{"formula": "tetragonal Pd6Au5As", "sg": "P4mm", "xc": "DFT (r2SCAN)", "crystallographic density D_x [g/cm3]": 14.66, "E_compound − E_competing phases [meV per atom]": 71, "cohesive energy E_c [eV per atom]": 3.84, "DOS(E_F) [per eV per atom]": 0.46}
{"formula": "Zr3GeO", "sg": "Cmcm", "xc": "DFT (r2SCAN)", "mean atomic volume [Å³/atom]": 16.8}
{"formula": "monoclinic Mg3Se2S", "sg": "Cc", "xc": "hybrid DFT (HSE06)", "calculated band-gap energy [eV]": 3.81}
{"formula": "hexagonal YTaB4", "sg": "P6/mmm", "xc": "DFT (r2SCAN)", "K_0 [GPa]": 233}
{"formula": "tetragonal Nb3Te2(001)", "sg": "I4/mmm", "xc": "RPBE", "ΔE_H (RPBE) [eV]": 0.29, "ΔE_Cl (RPBE) [eV]": 0.31, "RPBE adsorption energy of H relative to that of Cl [eV]": -0.03}
{"formula": "pyrochlore In2Ru2O7", "xc": "DFT (r2SCAN)", "remark": "the magnetic order is undecided", "largest atom-resolved magnetic moment [Bohr magnetons]": 1.17, "magnetisation μ_0M [T]": 0.00}
{"formula": "Ba2CaMgAl2F14", "sg": "C2/c", "xc": "r²SCAN+rVV10", "shear elastic modulus [GPa]": 37, "Young modulus [GPa]": 96}
{"formula": "orthorhombic YAlN2", "sg": "Pmc21", "xc": "G₀W₀@r²SCAN", "one-shot GW band gap [eV]": 2.88}
{"formula": "orthorhombic KGe3AsP2(011)", "sg": "Pmc21", "xc": "r²SCAN+rVV10", "remark": "perhaps lowered by a distortion", "γ_surf [J m-2]": 0.58}
{"formula": "tetragonal ZnBeSi2N4", "sg": "I-4", "xc": "HSE06 with spin-orbit coupling where it matters, at 300 K", "conduction-band DOS effective mass from HSE06 [mₑ]": 0.44}
{"formula": "Ca12Fe4Al4Zr7TiSi4O48", "sg": "P1", "xc": "r²SCAN+U", "largest atom-resolved magnetic moment [Bohr magnetons]": 3.78, "magnetisation μ_0M [T]": 0.00, "min(E_non-FM) − E_FM [meV per magnetic atom]": -9}
{"formula": "Li4FeNbW2O12", "sg": "P1", "xc": "DFT (r2SCAN)", "net spin moment [μB per atom]": 0.00}
{"formula": "Fe2ReAl", "sg": "P4/mmm", "xc": "DFT (r2SCAN)", "K_0 [GPa]": 185}
{"formula": "hexagonal Cu2ZrSn", "sg": "P63/mmc", "xc": "DFT (r2SCAN)", "calculated band-gap energy [eV]": 0.00}
{"formula": "alpha-Cu3V2O8", "sg": "P-1", "xc": "r²SCAN+U", "E_form [eV per atom]": -1.64}
{"formula": "orthorhombic Li6Pt2N3", "sg": "Amm2", "xc": "DFT (r2SCAN)", "mean atomic volume [Å³/atom]": 12.4}
{"formula": "triclinic Ag16Sn7RuTe8S16", "sg": "P1", "xc": "r²SCAN+rVV10", "shear elastic modulus [GPa]": 13, "Young modulus [GPa]": 34}
{"formula": "triclinic Fe7Ga(PO4)8(10-2)", "sg": "P1", "xc": "r²SCAN+U", "γ_surf [J m-2]": 0.50}
{"formula": "triclinic Hg16Cd15TcO16Se16", "sg": "P1", "xc": "DFT (r2SCAN)", "mean atomic volume [Å³/atom]": 21.4}
{"formula": "tetragonal Cd8Zn23MnTe32", "sg": "P-42m", "xc": "r²SCAN+rVV10", "shear elastic modulus [GPa]": 21, "Young modulus [GPa]": 54}
{"formula": "CsCl-type RuAl(110)", "xc": "DFT (r2SCAN)", "remark": "on (110), next to Ru", "kinetic barrier to dissociation of surface-bound CH4 with the r2SCAN meta-GGA [eV]": 0.65, "r2SCAN activation energy for CH4 dissociation from the gas phase [eV]": 0.532, "E_ads(dissociated CH4, adjacent fragments, r2SCAN) [eV]": -0.28, "r2SCAN TS energy for CH4 dissociation relative to the gas-phase molecule and clean surface [eV]": 0.53}
{"formula": "monoclinic IrSn3S", "sg": "C2/c", "xc": "G₀W₀@r²SCAN", "one-shot GW band gap [eV]": 0.36}
{"formula": "monoclinic CdC6H9N9·3H2O", "sg": "Cc", "xc": "G₀W₀@r²SCAN, before the exciton", "calculated fundamental gap from G0W0 without electron–hole interaction [eV]": 7.74}
{"formula": "monoclinic Ag2HgGeSe2S2", "sg": "Pc", "case": "carriers: holes", "xc": "HSE06 with spin-orbit coupling where it matters, averaged at 300 K, over all directions", "average effective mass of holes with the HSE06 hybrid functional [mₑ]": 1.06}
{"formula": "tetragonal CaFe2P2", "sg": "I4/mmm", "measured": "volume 14.84 Å³/atom (diffraction)", "xc": "DFT (PBEsol)", "mean atomic volume [Å³/atom]": 13.8}
{"formula": "orthorhombic Ho2Al3(110)", "sg": "Fdd2", "xc": "DFT (r2SCAN)", "γ_surf [J m-2]": 1.31}
{"formula": "orthorhombic ScMnSi", "sg": "Pnma", "xc": "DFT (r2SCAN)", "net spin moment [μB per atom]": 0.00}
{"formula": "Nb4AlC2", "sg": "Cmcm", "case": "dilute Se solute", "xc": "DFT (r2SCAN)", "E_sol(Se_C) [eV]": 1.04, "heat of solution of selenium on the carbon sublattice at the solubility limit [eV]": 2.62, "change in supercell volume on replacing one carbon atom with selenium [Å³]": 14.8}
{"formula": "RbSc2Cl6", "sg": "C2/m", "xc": "DFT (r2SCAN)", "E_form [eV per atom]": -2.37}
{"formula": "monoclinic BaSn2O3(111)", "sg": "C2/c", "xc": "HSE06, as a correction to r²SCAN+rVV10", "HSE06 ionisation potential (IP) [eV]": 3.96, "E_vac − E_C (HSE06) [eV]": 2.31}
{"formula": "tetragonal Ca2ZnAsN(101)", "sg": "P4/mmm", "xc": "r²SCAN+rVV10", "γ_surf [J m-2]": 0.95}
{"formula": "tetragonal ThSnN", "sg": "P4/nmm", "xc": "DFT (r2SCAN)", "net spin moment [μB per atom]": 0.00}